Simulation summary

Q: What does PBEsol give for Zr2VC2N (space group P-3m1) (remark: without LO-TO splitting)?
A: The highest Γ-point phonon frequency is 656 cm-1.

Q: What does WC give for tetragonal ordered Cs0.5Rb1.5S (space group P-4m2) (remark: without LO-TO splitting)?
A: The highest Γ-point phonon frequency is 177 cm-1.

Q: What does r²SCAN+rVV10 give for monoclinic SrPb2O2Br2 (space group C2/m) (remark: without LO-TO splitting)?
A: The highest Γ-point phonon frequency is 421 cm-1.

Q: What does r²SCAN give for rhombohedral Pb3CdSe2Te2 (space group R3m) (remark: without LO-TO splitting)?
A: The highest Γ-point phonon frequency is 174 cm-1.

Task: estimate the r²SCAN result for monoclinic Ba2SrCu3O6 (space group C2/m) (remark: without LO-TO splitting).
Answer: highest Γ-point phonon frequency 461 cm-1

Q: What does HSE06 give for trigonal B3AlAsSb3 (space group P3m1) (remark: without LO-TO splitting)?
A: The highest Γ-point phonon frequency is 643 cm-1.

Task: estimate the MACE-MPA-0 (machine-learned potential) result for SrGe4O9 (space group C2) (remark: without LO-TO splitting).
Answer: highest Γ-point phonon frequency 816 cm-1

Q: What does r²SCAN give for primitive-mixed CuAu copper zinc tin sulfide ((001) plane strained biaxially by -3.6%, remaining dimensions unchanged) (remark: without LO-TO splitting)?
A: The highest Γ-point phonon frequency is 366 cm-1.
In experiments on unstrained Cu2ZnSnS4 (I-4), the highest zone-centre phonon is 352 cm⁻¹ (single crystal, polarised Raman scattering).

Task: estimate the PET-OMat-S (machine-learned potential) result for rhombohedral Pb3MgGeTe5 (space group R3m) (using the Pb3MgSnTe5 cell parameters) (remark: without LO-TO splitting).
Answer: highest Γ-point phonon frequency 198 cm-1

Task: estimate the PET-MAD-S 1.6 (machine-learned potential) result for orthorhombic Cd2Zn2S3Se (space group Amm2) (remark: without LO-TO splitting).
Answer: highest Γ-point phonon frequency 312 cm-1

Task: estimate the r²SCAN result for orthorhombic RbCN (space group Pmmn) (remark: without LO-TO splitting).
Answer: highest Γ-point phonon frequency 2160 cm-1

Q: What does r²SCAN give for monoclinic SnPb2SiO8 (space group C2/m) (remark: without LO-TO splitting)?
A: The highest Γ-point phonon frequency is 738 cm-1.

Task: estimate the r²SCAN result for trigonal Al2P (space group P-3m1) (remark: without LO-TO splitting).
Answer: highest Γ-point phonon frequency 368 cm-1

Task: estimate the SevenNet-0 (machine-learned potential) result for L21 NbRu2Al (uniaxial strain ∥ [001]: -1.6%) (remark: without LO-TO splitting).
Answer: highest Γ-point phonon frequency 267 cm-1

Task: estimate the PET-OMAD-S (machine-learned potential) result for monoclinic nickel trialuminide (NiAl3) (space group C2/m) (remark: without LO-TO splitting).
Answer: highest Γ-point phonon frequency 392 cm-1

Q: What does LDA give for tetragonal CsSrAs (space group P4/nmm) (remark: without LO-TO splitting)?
A: The highest Γ-point phonon frequency is 164 cm-1.

Task: estimate the PBEsol result for rhombohedral SrZnNBr (space group R-3m) (remark: without LO-TO splitting).
Answer: highest Γ-point phonon frequency 453 cm-1

Q: What does PBEsol give for tetragonal ZrNbRe2 (space group P4/mmm) (applied [100]–[001] shear of +1.12%) (remark: without LO-TO splitting)?
A: The highest Γ-point phonon frequency is 282 cm-1.

Q: What does MACE-MPA-0+D3(BJ) (machine-learned potential) give for trigonal Hf2SnS4Se2 (space group P-3m1) (remark: without LO-TO splitting)?
A: The highest Γ-point phonon frequency is 321 cm-1.

Task: estimate the PET-OMat-S (machine-learned potential) result for orthorhombic NbPd2 (space group Immm) (remark: without LO-TO splitting).
Answer: highest Γ-point phonon frequency 186 cm-1

Task: estimate the r²SCAN+rVV10 result for PtTe5 (space group Cmmm) (remark: without LO-TO splitting).
Answer: highest Γ-point phonon frequency 164 cm-1

Q: What does LDA give for trigonal CaSnWO6 (space group P312) (remark: without LO-TO splitting)?
A: The highest Γ-point phonon frequency is 784 cm-1.

Task: estimate the r²SCAN result for orthorhombic PtCu3 (space group Pmmm) (remark: without LO-TO splitting).
Answer: highest Γ-point phonon frequency 237 cm-1

Task: estimate the EAM (force field) result for tetragonal ZrTiAg (space group I4mm) (remark: without LO-TO splitting).
Answer: highest Γ-point phonon frequency 222 cm-1